First-principles data

Within PBEsol, orthorhombic GeZr$_2$TiO$_8$ in Cmm2, no. 35 (remark: without LO-TO splitting) is found to have a highest zone-center phonon of 785 cm-1. tetragonal lithium strontium gold oxide LiSr$_2$AuO$_4$ in P4/mmm, no. 123 was studied in r²SCAN, where its density equals 6.613 g/cm³, its mean distance to the nearest neighbour equals 2.172 Å, its lattice constant a equals 5.709 Å, its lattice constant c equals 3.414 Å and its mean distance from the Au site to its 4 nearest neighbours equals 2.014 Å. Within HSE06, HfZrGe2O8 in I-4m2 (+3% biaxial strain in the (100) plane) is found to have a calculated band gap of 5.8 eV. orthorhombic Nb-Al compound NbAl$_2$ in Pmmn, no. 59 was studied in HSE06, where its volume equals 17 Å³/atom. Within HSEsol, tetragonal Mg-Pt-Rh-Cu compound Mg$_2$PtRhCu$_4$ in I4/mmm, no. 139 is found to have a volume of 13 Å³/atom. SrPdO3 in P63mc was studied in HSE06, where its lowest optical phonon at the zone centre (negative if imaginary) equals -133.4 cm⁻¹. monoclinic KNa$_2$TlBrCl$_3$ in Pm, no. 6 (under biaxial strain of +3% in the (001) plane, other dimensions fixed) was studied in CAM-B3LYP, where its lowest optical phonon at the zone centre (negative if imaginary) equals 40.02 cm⁻¹. Rb2AuAs in Cmcm was studied in PBEsol, where its electron effective mass equals 0.32 m_e. Within PET-OMAD-S (machine-learned potential), orthorhombic magnesium yttrium gallium oxide MgYGaO$_4$ in Imma, no. 74 is found to have a lowest optical phonon at the zone centre (negative if imaginary) of 76.21 cm⁻¹, a mean lattice thermal conductivity at 300 K of 7.603 W/(m K) and a mean lattice thermal conductivity at 300 K with a single isotope of each element of 7.630 W/(m K). BiInRb2I6 in R-3 ((11-20)-plane biaxial strain: -2.4%) was studied in HSE06, where its calculated smallest direct gap equals 1.031 eV. orthorhombic Ir-Pt compound IrPt in Pmma, no. 51 was studied in r²SCAN, where its formation energy equals 0.2 eV/atom. Within MACE-MPA-0 (machine-learned potential), orthorhombic Mo-Cr compound Mo$_3$Cr in Immm, no. 71 is found to have a lowest optical phonon at the zone centre (negative if imaginary) of 141.5 cm⁻¹. Within PET-MAD-S 1.6 (machine-learned potential), orthorhombic Al$_3$BP$_3$Sb in Amm2, no. 38 is found to have an elastic Debye temperature of 492.7 K. tetragonal silver copper indium telluride AgCuIn$_2$Te$_4$ in I$\bar{4}$, no. 82 (P = 3 GPa) was studied in HSE06, where its change in volume equals -5.821 %. Within EAM (force field), tetragonal Ti-Ag compound Ti$_2$Ag in I4/mmm, no. 139 (under uniaxial strain of -1.5% in the [001] direction, other dimensions fixed) is found to have a lowest optical phonon at the zone centre (negative if imaginary) of 119.2 cm⁻¹. orthorhombic yttrium gallium aluminum nitride YGaAl$_2$N$_4$ in Pmm2, no. 25 (uniaxially strained by +1.2% along [010]) was studied in r²SCAN, where its longest distance from Al to its first shell of neighbours equals 1.957 Å and its mean transverse strain equals -0.527 %. Within HSE06, monoclinic SrClI in C2/m, no. 12 is found to have a calculated band gap of 5.4 eV. Within PBEsol, Zr2NiAg in Fm-3m is found to have an elastic constant C44 of 23.39 GPa and a Poisson's ratio (Hill average) of 0.463. Within r²SCAN, SnSiO4 in Cmmm (+2% uniaxial strain along [001], other dimensions held) is found to have a mean distance to the nearest neighbour of 1.847 Å, a shortest distance from O to its first shell of neighbours of 1.756 Å and a longest distance from O to its first shell of neighbours of 2.282 Å. Within rev-vdW-DF2, orthorhombic calcium bismuth antimonide Ca$_2$BiSb$_2$ in Immm, no. 71 ((100) plane strained biaxially by +2.4%) is found to have a lowest optical phonon at the zone centre (negative if imaginary) of 46.29 cm⁻¹. Within BLYP+D3, rhombohedral cesium potassium bromide CsKBr$_2$ in R$\bar{3}$m, no. 166 (P = 2 GPa) is found to have a volume of 40 Å³/atom. MgZnO2 in Pmmn (-1.5% biaxial strain in the (100) plane) was studied in WC, where its calculated band gap equals 2.4 eV. Experiment gives MgZnO2 (alloy, P63mc) a band gap of 4.5 eV (film). monoclinic Th$_4$N$_4$ClF$_3$ in Cm, no. 8 was studied in PBEsol, where its formation energy equals -2.7 eV/atom. trigonal YScCSe in P$\bar{3}$m1, no. 164 was studied in HSE06 (remark: doubtful), where its calculated band gap equals 0.3 eV. rhombohedral indium tin lead antimonide In$_3$SnPb$_2$Sb$_3$ in R3, no. 146 was studied in r²SCAN, where its formation energy equals 0.0 eV/atom. Within HSE06, RbLiI2 in Cmcm is found to have a bulk modulus of 12 GPa. trigonal Sn$_2$SiS$_2$Se$_4$ in P3m1, no. 156 was studied in LDA (remark: doubtful: it includes the strain energy of another functional's geometry), where its formation energy equals -0.3 eV/atom. Ge3Si5 in R3m (+1.6% uniaxial strain along [0001]) was studied in PBEsol, where its calculated band gap equals 0.3 eV. Within r²SCAN, cubic lithium nickel antimonide LiNi$_2$Sb in Fm$\bar{3}$m, no. 225 is found to have a volume of 13 Å³/atom. Within PBEsol+DMFT, GdMnFeSi2 in I-4m2 is found to have a largest lasting moment of a d shell in the paramagnet of 2.043 μB and a largest instantaneous moment of a d shell of 2.623 μB. Within LDA, trigonal strontium osmium ruthenium oxide SrOsRuO$_6$ in P312, no. 149 (remark: doubtful: it includes the strain energy of another functional's geometry) is found to have a formation energy of -1.8 eV/atom. Within PBEsol, cubic SiN$_2$ in Pa$\bar{3}$, no. 205 (uniaxially strained by -2% along [111]) is found to have a lowest optical phonon at the zone centre (negative if imaginary) of 405.0 cm⁻¹, a mean electronic relative permittivity of 5.540, a long-wavelength refractive index (mean over directions) of 2.354 and a birefringence (extraordinary less ordinary index) of -0.028.